{"compound": "MnFe3Sn4", "space_group": "R3", "method": "DFT (PBEsol)", "average volume per atom [Å^3/atom]": 15.8}
{"compound": "OsAc2KSe6", "space_group": "Fm-3m, no. 225", "method": "TPSS", "calculated VBM–CBM gap [eV]": 0.00}
{"compound": "Si2H2Cl4", "space_group": "P21/c, no. 14", "system": "+1% axial strain in the [001] direction", "method": "LAK", "calculated min. direct gap [eV]": 5.193}
{"compound": "Mg4SSe2Te", "space_group": "Ama2, no. 40", "method": "BLYP", "strong-absorption onset (α = 10 μm⁻¹) [eV]": 3.747, "R at 589 nm [%]": 17.72, "index of refraction at 589 nm": 2.453, "k (589 nm)": 0.031, "index of refraction at 193 nm": 1.986, "k (193 nm)": 1.736}
{"compound": "PtMnS4", "space_group": "C2/m, no. 12", "method": "r²SCAN+rVV10", "average volume per atom [Å^3/atom]": 18.8}
{"compound": "yttrium oxybromide", "space_group": "P4/nmm, no. 129", "system": "cell parameters taken from SbOBr", "method": "r²SCAN+D3(BJ)", "directional harmonic mean hole mass ⟨1/mh*⟩⁻¹ [m_e]": 1.067}
{"compound": "AlCu3Ag4", "space_group": "I4/mmm, no. 139", "system": "+3.6% axial strain in the [001] direction", "method": "SevenNet-0 (machine-learned potential)", "E(ε) − E(0) [meV atom⁻¹]": 2.305, "longitudinal stress in uniaxial tension (+) or compression (−) [GPa]": 1.463}
{"compound": "Ag2SiS3", "space_group": "P21/c", "method": "DFT (r2SCAN)", "shortest center-to-vertex distance in the S coordination polyhedron [Å]": 2.092, "maximum first-shell bond length around sulfur [Å]": 2.178}
{"compound": "NbHfCGe", "space_group": "P-3m1, no. 164", "method": "DFT (r2SCAN)", "formation energy from the elements [eV/atom]": -0.78}
{"compound": "PtTi4Al5", "space_group": "P4/m", "system": "+1.2% uniaxial strain along [001]", "method": "r²SCAN-L", "N(E) within ~0.2 eV of EF [states/eV per atom]": 0.585, "E(ε) − E(0) [meV atom⁻¹]": 0.403, "longitudinal stress in uniaxial tension (+) or compression (−) [GPa]": 0.740}
{"compound": "In4Ag5Ni", "space_group": "C2/m, no. 12", "method": "r²SCAN+rVV10", "average volume per atom [Å^3/atom]": 20.2}
{"compound": "PtNbS4", "space_group": "P2/m, no. 10", "method": "DFT (PBEsol)", "remark": "doubtful: it includes the strain energy of another functional's geometry", "formation energy from the elements [eV/atom]": -0.68}
{"compound": "alpha-titanium aluminum carbide 312", "system": "(11-20)-plane biaxial strain: -3%", "method": "TM", "calculated VBM–CBM gap [eV]": 0.00, "experiment": "unstrained Ti3AlC2 (MAX phase, P63/mmc): band gap 0 eV (a metal, no gap)"}
{"compound": "MgHgO2", "space_group": "Pmmn", "method": "DFT (r2SCAN)", "remark": "doubtful: the gap is so narrow that the bands may be crossed or inverted", "calculated min. direct gap [eV]": 0.242}
{"compound": "lithium orthotantalate", "space_group": "Pmn21, no. 31", "method": "DFT (PBEsol)", "average electron effective mass [m_e]": 0.66}
{"compound": "beta-PbO", "space_group": "Pbcm", "system": "+1.6% uniaxial strain along [001]", "method": "rev-vdW-DF2", "average volume per atom [Å^3/atom]": 19.7, "experiment": "unstrained PbO (Pbcm): volume 19.30 Å³/atom (diffraction)"}
{"compound": "Pt4Cu3Al", "space_group": "I4/mmm", "system": "+2% biaxial strain in the (001) plane", "method": "DFT (r2SCAN)", "ε⊥ (normal to the (001) plane) [%]": -3.479}
{"compound": "SnSc5ZrIn", "space_group": "Amm2, no. 38", "method": "MACE-MPA-0 (machine-learned potential)", "lowest optical-branch frequency at the BZ center (negative for an imaginary mode) [cm^-1]": 94.63}
{"compound": "Co5Y2As2", "space_group": "P4/mmm, no. 123", "method": "DFT (PBEsol)", "second-order elastic constant C13 [GPa]": 106.6, "second-order elastic constant C33 [GPa]": 204.6, "second-order elastic constant C44 [GPa]": 73.84, "largest local magnetic moment (spin contribution) [μB]": 0.620, "magneto-crystalline anisotropy energy per atom (positive values indicate an easy axis) [meV atom⁻¹]": -0.036, "magnetocrystalline anisotropy energy per unit volume (positive values favor an easy axis) [MJ/m³]": -0.398}
{"compound": "Ni6Pd2Sn3Sb", "space_group": "Pmm2", "system": "-0.5% uniaxial strain along [001]", "method": "DFT (r2SCAN)", "N(E) within ~0.4 eV of EF [states/eV per atom]": 0.614, "E(ε) − E(0) [meV atom⁻¹]": 0.177, "longitudinal stress in uniaxial tension (+) or compression (−) [GPa]": -0.699}
{"compound": "MoCu2Cl6", "space_group": "R-3, no. 148", "system": "(0001)-plane biaxial strain: +1.5%", "method": "r²SCAN+D3(BJ)", "length of lattice vector a [Å]": 6.296, "c-axis lattice parameter [Å]": 17.27, "mass per unit volume [g/cm³]": 3.661, "⟨dNN⟩ [Å]": 2.240, "shortest center-to-vertex distance in the Cl coordination polyhedron [Å]": 2.219, "maximum first-shell bond length around chlorine [Å]": 2.414}
{"compound": "γ-indium monoselenide", "system": "+2.4% biaxial strain in (10-10), no Poisson relaxation", "method": "HSE06+D3", "⟨dNN⟩ [Å]": 2.646, "shortest center-to-vertex distance in the Se coordination polyhedron [Å]": 2.646, "maximum first-shell bond length around selenium [Å]": 2.658}
{"compound": "Zr2TiSe6", "space_group": "P-31m", "method": "SCAN+rVV10", "average volume per atom [Å^3/atom]": 24.5}
{"compound": "Zr2HgAl", "space_group": "P4/mmm", "method": "DFT (r2SCAN)", "formation energy from the elements [eV/atom]": -0.39}
{"compound": "potassium hexafluoroantimonate(V)", "space_group": "Fm-3m, no. 225", "system": "+1.5% axial strain in the [001] direction", "method": "DFT-LDA", "E(ε) − E(0) [meV atom⁻¹]": 0.229, "longitudinal stress in uniaxial tension (+) or compression (−) [GPa]": 0.790}
{"compound": "C6H10F6N2Si", "space_group": "P2/c", "system": "at 4 GPa", "method": "rVV10", "directional harmonic mean hole mass ⟨1/mh*⟩⁻¹ [m_e]": 4.004}
{"compound": "Sn4InNi2Au", "space_group": "P-3m1, no. 164", "method": "optB88-vdW", "N(E) within ~0.2 eV of EF [states/eV per atom]": 0.423}
{"compound": "Sn3Si6C", "space_group": "Imm2", "system": "+1% biaxial strain in the (001) plane", "method": "hybrid DFT (HSE06)", "calculated VBM–CBM gap [eV]": 0.00}
{"compound": "InCu3Au4", "space_group": "I4/mmm, no. 139", "system": "under uniaxial strain of +2.4% in the [100] direction, other dimensions fixed", "method": "DFT (PBEsol)", "N(E) within ~0.2 eV of EF [states/eV per atom]": 0.348, "longitudinal stress in uniaxial tension (+) or compression (−) [GPa]": 4.186}
{"compound": "AuAgW16", "space_group": "C2/m, no. 12", "method": "DFT (r2SCAN)", "average distance from the W site to its 14 nearest neighbors [Å]": 2.935}
{"compound": "V3Cr4Si", "space_group": "Pmmm", "method": "DFT (PBEsol)", "N(E) within ~0.2 eV of EF [states/eV per atom]": 0.975}
{"compound": "SnCoNi2", "space_group": "F-43m, no. 216", "method": "DFT (r2SCAN)", "remark": "doubtful", "formation energy from the elements [eV/atom]": 0.00}